Simulation summary

ordered AlAs₀.₅Sb₀.₅ in #115, (001) plane strained biaxially by +2.4%
functional: PBEsol
volume per atom: 26.6 Å³ per atom

AgRhTe2 in R-3m
functional: r²SCAN
volume per atom: 27.4 Å³ per atom

AuNa₄IBrCl in #10, -1.6% axial strain in the [001] direction
functional: r²SCAN
volume per atom: 26.9 Å³ per atom

tungstenite (WS₂) in #194, +2.25% axial strain in the [112̄0] direction
functional: PET-OMat-S+D3(BJ) (machine-learned potential)
volume per atom: 17.9 Å³ per atom
expt.: unstrained WS2 (P63/mmc): volume 17.68 Å³/atom (diffraction)

AlPS₂TeSe in #1
functional: PBEsol
volume per atom: 25.5 Å³ per atom

Au₃Sr₂Ge in #166
functional: HSE06
volume per atom: 23.0 Å³ per atom

Ga₂Ti₄VTa in #139, (001) plane strained biaxially by +2%
functional: SevenNet-l3i5 (machine-learned potential)
remark: doubtful: it relaxed to a cell whose proportions differ from the given one's by over 8%
volume per atom: 16.3 Å³ per atom

AlHg₃La in #107, (001) plane strained biaxially by +0.5%
functional: HSE06
volume per atom: 24.3 Å³ per atom

HfGeO4 in I-4m2
functional: r²SCAN
volume per atom: 12.2 Å³ per atom
expt.: HfGeO4 (I41/a): volume 10.34 Å³/atom (diffraction)

AlAu₂Mg in #225
functional: SCAN
volume per atom: 16.0 Å³ per atom

CoTe2 in P-3m1
functional: HSEsol+SOC
volume per atom: 21.8 Å³ per atom
expt.: CoTe2 (Pnnm): volume 21.60 Å³/atom (diffraction)

Ti₃C₂V in #194
functional: SevenNet-0 (machine-learned potential)
volume per atom: 12.7 Å³ per atom

PdPtFeV in #119
functional: PBEsol
remark: doubtful
volume per atom: 13.4 Å³ per atom

In2GaAlSb3As in P1, -2% biaxial strain in the (001) plane
functional: LDA
volume per atom: 28.5 Å³ per atom

GaAuSrN in #129
functional: optB88-vdW
volume per atom: 19.5 Å³ per atom

CaClI in #12, -1.5% axial strain in the [001] direction
functional: HSE06+D3
volume per atom: 35.6 Å³ per atom

TaScP₂ in #123
functional: SevenNet-0 (machine-learned potential)
volume per atom: 17.0 Å³ per atom

Ir₃LaGe₂ in #191
functional: PBEsol
volume per atom: 17.4 Å³ per atom

IrMnTe in #216
functional: TM
volume per atom: 18.8 Å³ per atom

Hf2AlC in C2/m
functional: HSE06
volume per atom: 16.6 Å³ per atom

ordered Sn₀.₂Si₀.₈ in #12
functional: r²SCAN
volume per atom: 22.7 Å³ per atom

GaAg₂SrGe in #44
functional: r²SCAN
volume per atom: 21.8 Å³ per atom

TaAlSr₂O₆ in #148
functional: r²SCAN
volume per atom: 11.8 Å³ per atom

Ir₄Fe in #166
functional: SevenNet-l3i5 (machine-learned potential)
volume per atom: 13.8 Å³ per atom